Computed values

formula & symmetry & system & method & remark & result & observed \\
\hline
tetragonal Fe$_{4}$Ge(121) slab & I4/m, No. 87 & - & RPBE & - & DFT-RPBE adsorption energy E$_{ads}$ of H -0.56 eV; DFT-RPBE adsorption energy E$_{ads}$ of N -0.81 eV; RPBE adsorption energy difference E$_{ads}$(H) − E$_{ads}$(N) 0.253 eV & - \\
monoclinic CaGe(PO$_{4}$)$_{2}$ & C2/c, No. 15 & - & r2SCAN & - & V/N 11.5 A^3/atom & volume = 11.48 Å³/atom (293 K, diffraction) \\
tetragonal La$_{2}$InO$_{2}$(103) slab & I4/mmm, No. 139 & - & PBEsol & - & vacuum work function 2.71 eV & - \\
orthorhombic La$_{9}$Ni$_{5}$O$_{19}$ & Fmm2, No. 42 & - & r2SCAN & the magnetic order is undecided & maximum local magnetic moment 1.52 Bohr magnetons; μ_0M_s 0.02 T; E(lowest non-FM order) − E(FM) -48 meV per magnetic atom & - \\
tetragonal Zn$_{2}$GaPN$_{4}$ & I$\bar{4}$, No. 82 & C-for-N substitution (C$_\text{N}$) & r²SCAN, against HSE06's band edges & - & donor depth below E$_{c}$ 3.20 eV; acceptor ionization energy ΔE$_{A}$ from the valence band edge 1.56 eV; depth of the deepest CTL from the closest band edge 1.56 eV; defect-related photoluminescence (PL) peak energy 1.76 eV; classical capture barrier height in the configuration coordinate diagram 1.36 eV & - \\
monoclinic In$_{2}$ZrSe$_{3}$ & P2$_{1}$/m, No. 11 & - & r²SCAN+rVV10 & - & wavenumber of the lowest optical phonon at the Γ point 32 cm⁻¹; highest Γ-point phonon frequency without LO–TO splitting 234 cm⁻¹ & - \\
monoclinic Mg$_{2}$HgSe$_{3}$(010) slab & Cc, No. 9 & - & r2SCAN & - & ionization potential 6.30 eV & - \\
InS2 & C2/m & - & r²SCAN+rVV10 & - & enthalpy of formation -0.57 eV atom⁻¹ & - \\
monoclinic Ag$_{3}$SeF$_{2}$(12$\bar{1}$) slab & P2$_{1}$/c, No. 14 & - & r²SCAN+rVV10 & perhaps lowered by a distortion & E$_{surf}$ 0.49 J/m^2 & - \\
Ba2Sr(AsO4)2 & R-3m & (11-20) surface & r2SCAN & - & E$_{surf}$ 0.67 J/m^2 & - \\
HfNbC & Pnma & - & r2SCAN & - & net spin moment 0.00 μ_B/atom & - \\
monoclinic Cu$_{2}$SiS$_{3}$ & Cc, No. 9 & - & HSE06 & - & theoretical bandgap 2.52 eV & band gap = 2.56 eV (powder) \\
Zr5Si4 & P41212 & - & r2SCAN & - & enthalpy of formation -0.95 eV atom⁻¹ & formation enthalpy = -195.3 kcal/mol (298 K) \\
orthorhombic Mg$_{2}$Au & Pnma, No. 62 & - & r2SCAN & - & density 7.20 g/cm^3; E$_{compound}$ − E$_{competing}$ phases -10 meV per atom; cohesive energy 2.79 eV atom⁻¹; density of states at the Fermi level 0.34 per eV per atom & - \\
cubic CaMo$_{2}$O$_{4}$(111) slab & Fd$\bar{3}$m, No. 227 & - & r²SCAN+U+rVV10 & - & E$_{surf}$ 1.78 J/m^2 & - \\
monoclinic Sc$_{4}$N & C2/c, No. 15 & - & r2SCAN & - & maximum local magnetic moment 0.18 Bohr magnetons; μ_0M_s 0.00 T; abs((N_↑ − N_↓)/(N_↑ + N_↓)) at E$_{F}$ 0.00 %; E(lowest non-FM order) − E(FM) -5 meV per magnetic atom & - \\
triclinic Ba$_{8}$PbGe$_{7}$O$_{24}$ & P1, No. 1 & - & HSE06 & - & theoretical bandgap 4.16 eV & - \\
orthorhombic La$_{2}$W$_{3}$O$_{12}$ & Pbcn, No. 60 & - & HSE06 & - & theoretical bandgap 6.27 eV & - \\
Bi3PdTa12O36 & P1 & - & HSEsol & - & V/N 12.6 A^3/atom & - \\
tetragonal Mn$_{14}$FeCo & P4/mmm, No. 123 & - & r2SCAN & - & maximum local magnetic moment 3.78 Bohr magnetons; μ_0M_s 0.52 T; abs((N_↑ − N_↓)/(N_↑ + N_↓)) at E$_{F}$ 19 % & - \\
orthorhombic CsSCN & Pnma, No. 62 & - & r²SCAN+rVV10 & - & theoretical bandgap 4.65 eV & - \\
wurtzite-derived Zn$_{2}$PN$_{3}$ & - & - & r2SCAN & - & hole effective mass in the heaviest direction 1.97 m_0; vertical energy spacing from the valence band edge to the next band below 0.79 eV; minimum VB1–VB2 splitting over states near the VBM 0.60 eV; depth of the highest opposite-spin valence state below the valence band maximum 0.00 eV & - \\
NdCr2Ge2N & P4/mmm & - & r2SCAN & 4f moments left out & maximum local magnetic moment 2.37 Bohr magnetons; μ_0M_s 0.00 T; abs((N_↑ − N_↓)/(N_↑ + N_↓)) at E$_{F}$ 0.00 %; E(lowest non-FM order) − E(FM) -145 meV per magnetic atom & - \\
monoclinic GaAl$_{2}$N$_{3}$ & Cm, No. 8 & - & r2SCAN & - & depth of the in-gap state of the self-trapped hole 0.67 eV; hole self-trapping energy 0.01 eV & - \\
trigonal Hf$_{8}$Ti$_{8}$Pd$_{48}$O & P3m1, No. 156 & no spin & r2SCAN & - & V/N 15.3 A^3/atom & - \\
hexagonal Pt$_{2}$InSn$_{2}$(20$\bar{2}$1) slab & P6$_{3}$/mmc, No. 194 & - & r2SCAN & - & E$_{surf}$ 0.94 J/m^2 & - \\
cubic Y$_{3}$GaO$_{6}$ & Ia$\bar{3}$, No. 206 & no spin & r2SCAN & - & V/N 13.6 A^3/atom & - \\
Ga7AlO12 & P-1 & interstitial Mg & r²SCAN, against HSE06's band edges & - & depth of the deepest CTL from the closest band edge 0.55 eV & - \\
monoclinic Cs$_{8}$Hg$_{7}$RhH$_{8}$F$_{48}$ & Cm, No. 8 & - & r2SCAN & - & shear modulus G 7 GPa; Young's modulus E 19 GPa & - \\
cubic antiperovskite Ca$_{3}$GeO & - & - & HSE06 with spin-orbit coupling & - & theoretical bandgap 0.43 eV & Ca3GeO (Imma): optical gap = 0.8 eV (from a Tauc plot for a direct gap, at room temperature, by diffuse reflectance, on a pressed powder) \\
monoclinic KNd$_{2}$NbO$_{6}$ & C2/m, No. 12 & - & r²SCAN+rVV10 & 4f moments left out & net spin moment 0.00 μ_B/atom & - \\
triclinic Ag$_{4}$MnIr$_{3}$(SO$_{4}$)$_{8}$ & P$\bar{1}$, No. 2 & - & r²SCANh & - & theoretical bandgap 0.95 eV & - \\